Calculated properties

We ran r2SCAN on Ni2ReSn [Fm-3m] and found that its theoretical bandgap energy is 0.00 eV. When tetragonal CdMg$_3$Te$_4$ [P$\bar{4}$m2] is calculated with PBEsol, the theoretical bandgap energy is 1.82 eV. As measured, CdMg3Te4 (alloy, F-43m) has a band gap of 2.8 eV (film). When tetragonal HfTiZr$_2$O$_8$ [I$\bar{4}$2m] (uniaxial [001] strain of +0.75%) is calculated with PET-OMat-S (machine-learned potential), the elastic strain energy is 0.507 meV per atom and the tension-positive uniaxial stress is 1.863 GPa. When tetragonal TaRu$_2$Al [P4/mmm] (uniaxial [100] strain of +1.5%) is calculated with PBE, the near-Fermi-level density of states (DOS, window half-width ≈ 0.2 eV) is 0.254 states/eV per atom, the mean Fermi velocity ⟨v$_F$⟩ is 4.096 10⁵ m/s, the elastic strain energy is 3.276 meV per atom and the tension-positive uniaxial stress is 4.706 GPa. When Cd2AsBr [P3m1] is calculated with PBE+D3(BJ), the theoretical density is 5.082 g/cm³, the mean NN distance is 2.646 angstrom, the a is 4.476 angstrom, the unit cell dimension c is 7.149 angstrom and the ⟨d$_{NN}$⟩ (Br site, 4-fold coordination) is 2.959 angstrom. When CuAu-ordered Ga2AsSb [P-4m2] (-2.4% biaxial strain in the (001) plane) is calculated with MACE-MPA-0 (machine-learned potential), the wavenumber of the lowest-lying optical phonon at the Brillouin zone centre (negative if imaginary) is 61.92 cm⁻¹. When rhombohedral BiInGa$_2$O$_6$ [R$\bar{3}$] (R$\bar{3}$ ordered phase, 100% dissimilar pairs) is calculated with LDA, the direction-averaged hole mass m$_h$ (harmonic mean) is 2.175 m₀. When monoclinic HfTiMo$_2$C$_4$ [C2/m] (uniaxial [010] strain of -2%) is calculated with r2SCAN, the longest C–X distance (X = first-shell neighbor) is 2.352 angstrom and the average lateral strain is 0.474 %. When Sr2Zr2As3Cl3 [Amm2] is calculated with PBE, the a is 6.261 angstrom, the cell parameter along the b axis is 6.539 angstrom, the unit cell dimension c is 13.27 angstrom, the theoretical density is 4.211 g/cm³ and the mean NN distance is 2.763 angstrom. When MoN [P63/mmc] (+2% biaxial strain in the (0001) plane) is calculated with PBE+rVV10L, the near-Fermi-level density of states (DOS, window half-width ≈ 0.2 eV) is 0.426 states/eV per atom. We ran PBEsol on Co2OS [R-3m] (spins alternating (0001) planes) and found that its mean atomic volume is 10.3 A^3/atom. We ran PET-OMat-S (machine-learned potential) on tetragonal SmLaSb$_2$Te$_2$ [P4mm] ((100)-plane biaxial strain: -0.75%) and found that its mean atomic volume is 30.2 A^3/atom. We ran PET-OMat-S (machine-learned potential) on tetragonal Ru$_3$PtNiSi$_5$ [P4mm] (remark: without LO-TO splitting) and found that its ω$_{max}$(Γ) is 454 cm⁻¹. When monoclinic Sr$_3$Ni$_2$O$_5$ [Cm] is calculated with PBE+U, the magnetization M is 0.40 μB/atom. When L12-ordered Fe$_3$Pt (+2.4% biaxial strain parallel to (001), zero out-of-plane strain) is calculated with PBE, the near-Fermi-level density of states (DOS, window half-width ≈ 0.2 eV) is 1.110 states/eV per atom, the mean Fermi velocity ⟨v$_F$⟩ is 3.088 10⁵ m/s, the degree of spin polarisation around E$_F$ is -62.53 % and the highest spin magnetic moment among all atomic sites is 2.787 Bohr magnetons. In the lab, unstrained Fe3Pt (ordered fcc, Pm-3m) shows an ordered moment of 2.7 μB (for Fe). When NbSb2 [C2/m] (-3.6% biaxial strain in the (010) plane) is calculated with SCAN, the theoretical bandgap energy is 0.00 eV. We ran MACE-MPA-0 (machine-learned potential) on rhombohedral ZnIn$_5$ [R32] (+1% biaxial strain parallel to (0001), zero out-of-plane strain) and found that its elastic strain energy is 1.155 meV per atom and its mean in-plane normal stress in the tension-positive convention is 0.690 GPa. We ran WC on HfTiN2 [Pmmn] (+1.5% biaxial strain in the (001) plane) and found that its near-Fermi-level density of states (DOS, window half-width ≈ 0.2 eV) is 0.383 states/eV per atom. We ran MACE-MPA-0+D3(BJ) (machine-learned potential) on trigonal In$_3$GaS$_4$ [P3m1] and found that its formation energy from the elements is -0.63 eV per atom. When a sheet of BiSbSe2Te is calculated with PBE (remark: doubtful), the ionization potential (IP) is 5.66 eV. We ran PBEsol on Cd4SSe3 [R3m] and found that its theoretical density is 5.453 g/cm³, its mean NN distance is 2.593 angstrom, its a is 4.260 angstrom, its unit cell dimension c is 41.77 angstrom and its ⟨d$_{NN}$⟩ (Cd site, 4-fold coordination) is 2.610 angstrom. We ran PBE on hexagonal Be$_3$InPBi$_2$ [P$\bar{6}$m2] and found that its mean atomic volume is 22.2 A^3/atom. When rhombohedral InGa$_3$As$_2$Sb$_2$ [R3m] is calculated with PBE, the mean atomic volume is 28.4 A^3/atom. When CaCdAsI [Pmm2] (+3% uniaxial strain along [001], other dimensions held) is calculated with PBE+D4, the theoretical bandgap energy is 1.06 eV. When rocksalt SnTe [Fm$\bar{3}$m] is calculated with LDA, the G$_H$ is 32.79 GPa, the Hill-averaged Young's modulus is 81.14 GPa, the elastic tensor component C$_{11}$ is 148.0 GPa, the elastic tensor component C$_{12}$ is 3.18 GPa, the elastic tensor component C$_{44}$ is 18.05 GPa and the Poisson's ratio (Voigt–Reuss–Hill average) is 0.237. As measured, SnTe (Fm-3m) has a shear modulus of 19.7 GPa (ultrasonic pulse echo), a Young's modulus of 51.2 GPa (ultrasonic pulse echo), a C11 of 109.3 GPa (298 K), a C12 of 2.1 GPa (298 K), a C44 of 11.33 GPa (rock salt, 300 K) and a Poisson's ratio of 0.267 (isotropic average of measured elastic constants). When orthorhombic WO$_3$ [Cmcm] (applied [001]–[100] shear of +1.5%) is calculated with HSE06@PBE, the theoretical minimum direct band gap is 3.018 eV. Experimentally, unstrained WO3 (P21/c) has a smallest direct gap of 3.5 eV (direct optical gap, photoelectrochemical). We ran r2SCAN on tetragonal TiHfCN [P4/mmm] ((100)-plane biaxial strain: -2.4%) and found that its near-Fermi-level density of states (DOS, window half-width ≈ 0.2 eV) is 0.279 states/eV per atom, its mean Fermi velocity ⟨v$_F$⟩ is 7.011 10⁵ m/s, its elastic strain energy is 25.97 meV per atom and its mean in-plane normal stress in the tension-positive convention is -16.20 GPa. When cubic VN [Fm$\bar{3}$m] (at 10 GPa) is calculated with PBEsol, the near-Fermi-level density of states (DOS, window half-width ≈ 0.2 eV) is 0.786 states/eV per atom and the mean Fermi velocity ⟨v$_F$⟩ is 4.687 10⁵ m/s. When hexagonal BeLa$_2$Sb$_2$Te [P$\bar{6}$m2] is calculated with r2SCAN+SOC, the mean atomic volume is 39.0 A^3/atom. We ran PBE on wurtzite CdTe [P6$_3$mc] and found that its elastic tensor component C$_{33}$ is 62.27 GPa, its elastic tensor component C$_{44}$ is 10.89 GPa, its Poisson's ratio (Voigt–Reuss–Hill average) is 0.335, its polycrystalline longitudinal sound velocity is 3.081 km s⁻¹, its polycrystalline transverse sound velocity is 1.534 km s⁻¹ and its θ$_D$^el is 154.8 K. Experimentally, CdTe (F-43m) has a Debye temperature of 164 K (from elastic constants). Experimentally, CdTe (zincblende, F-43m) has a Poisson's ratio of 0.41, a longitudinal speed of sound of 3.4 km/s (300 K) and a transverse speed of sound of 1.7 km/s (300 K). We ran revTPSS on monoclinic CoPdSi$_2$ [P2$_1$] ((001)-plane biaxial strain: -1.5%) and found that its near-Fermi-level density of states (DOS, window half-width ≈ 0.2 eV) is 0.406 states/eV per atom. We ran PBE on tetragonal Ge$_3$S$_2$Se [I4/mmm] and found that its theoretical density is 4.758 g/cm³, its mean NN distance is 2.693 angstrom, its a is 3.903 angstrom, its unit cell dimension c is 16.54 angstrom and its ⟨d$_{NN}$⟩ (Ge site, 6-fold coordination) is 2.759 angstrom.